| Compound | Symmetry | Case | Method | Remark | Intrinsic resistivity at 300 K [μΩ cm] | experiment |
|---|---|---|---|---|---|---|
| MgScZr | No. 156 | - | r2SCAN | - | 120.3 | - |
| YMgRh2Ge2 | No. 164 | - | r2SCAN | - | 19.5 | - |
| V3Cu | No. 65 | - | r2SCAN | - | 25.7 | - |
| fluorite-type lanthanum dihydride | - | (110) biaxial strain, ε∥ = +3%, ε⊥ = 0 | PBEsol | - | 18.2 | unstrained LaH2 (Fm-3m): resistivity = 30 μΩ cm (295 K) |
| V2InN | No. 194 | same cell size and shape as Ti2InN | r2SCAN | doubtful | 137.2 | - |
| LuZr3 | No. 187 | - | r2SCAN | - | 80.1 | - |
| BaLaPt4 | No. 216 | - | PBEsol | - | 36.1 | - |
| A15 Ti3Pd | - | - | PBEsol | - | 68.3 | - |